## β-SiC, P substituting for Si (P_Si), 1 in 27
HSE03 results
remark: doubtful
net spin moment of the cell: 0.250 μB
largest spin moment on one atom: 0.006 μB

## TaRu2Al (P4/mmm), Ge substituting for Al, 25% Ge
LDA results
remark: doubtful
density of states within about 0.4 eV of the Fermi level: 0.430 states/eV per atom

## TiPBr, neutral P-on-Ti antisite in a sheet, 36-atom cell
r2SCAN results
remark: doubtful
electron affinity: 4.7 eV

## IrNiGeSi (Pmn21), (100) surface, 5.3 Å film
WC results
work function: 4.8 eV

## TiGeSi (F222, no. 22), Al substituting for Ge (Al_Ge), 1 in 12
r2SCAN+D3(BJ)-ATM results
remark: doubtful: it includes the strain energy of another functional's geometry
substitution energy: 0.0 eV

## CoMo₂S₄ (C2/m, no. 12), (010) face, 8.0 Å film
PBE results
surface energy: 0.9 J/m²

## ZnMgO₂ (Pmmm, no. 47)
PBEsol results
volume: 10 Å³ per atom

## C14 Be2V (P63/mmc), (10-10) surface, 7.5 Å film
PBEsol results
surface energy: 3.0 J/m²

## Ni2GeSi (P21/m), (010) surface, 8.4 Å film
PBEsol results
density of states within about 0.2 eV of the Fermi level: 0.412 states/eV per atom

## ScNaCs₂F₆ (Fm-3m, no. 225), (110) face, 6.1 Å film
PBE results
computed smallest direct gap: 6.323 eV

## MoZrHf₂C₄ (C2/m, no. 12), (010) face, 8.1 Å film
PBEsol results
work function: 3.3 eV

## tetragonal TiSrO₃
r2SCAN results
volume: 12 Å³ per atom
lab value: volume = 11.84 Å³/atom (diffraction)

## SnGeSe2 (Pmc21), sheet, 1 layer
r2SCAN+rVV10 results
remark: doubtful
ionization potential: 4.9 eV

## HfTiC (R3m), (11-20) surface, 4.8 Å film
PBEsol results
density of states within about 0.2 eV of the Fermi level: 1.059 states/eV per atom

## Nb₂AsP (Imm2, no. 44), (010) face, 6.8 Å film
PW91 results
remark: doubtful: it includes the strain energy of another functional's geometry
surface energy: 2.4 J/m²

## WVZrC₂ (R3m, no. 160)
PBEsol results
volume: 12 Å³ per atom

## pyrite-type ZnS₂, (001) face, 6.0 Å film
PBE results
mean distance to the nearest neighbour: 2.198 Å
distance between the film's outermost nuclei: 4.382 Å
shortest distance between two atoms: 2.100 Å

## Ag₃Ti (Pm-3m, no. 221), (111) face, 4.7 Å film
PBEsol results
mean distance to the nearest neighbour: 2.691 Å
distance between the film's outermost nuclei: 2.643 Å
shortest distance between two atoms: 2.691 Å

## GaInCu₂O₄ (P-3m1, no. 164), neutral Ga vacancy defect (v_Ga), 32-atom cell
B3LYP results
computed widest gap near the Fermi level: 0.556 eV
computed gap between filled and empty levels: 0.000 eV
net spin moment of the cell: 3 μB
largest spin moment on one atom: 0.248 μB

## MnP-type IrSi (Pnma, no. 62), (001) face, 9.5 Å film
PBE results
density of states within about 0.2 eV of the Fermi level: 0.534 states/eV per atom

## MgCdZn4O6 (P1), neutral F interstitial, 24-atom cell, from the pure elements
RPBE results
remark: doubtful: it includes the strain energy of another functional's geometry
defect formation energy: 0.2 eV

## sanmartinite (WZnO₄), (010) face, 17.5 Å film
vdW-DF-cx results
surface energy: 0.7 J/m²

## Ga₂AsSb (P3m1, no. 156), Si substituting for Ga (Si_Ga) (next to 3 As and 1 Sb), 1 in 18
PBE results
lattice constant a: 4.233 Å
lattice constant c: 6.928 Å
mean distance from the doped site to its 4 nearest neighbours: 2.513 Å
change in volume per atom: -0.013 %

## Al₃Ga₂P₅ (Cm, no. 8), (010) face, 5.8 Å film
PBEsol results
computed smallest direct gap: 0.628 eV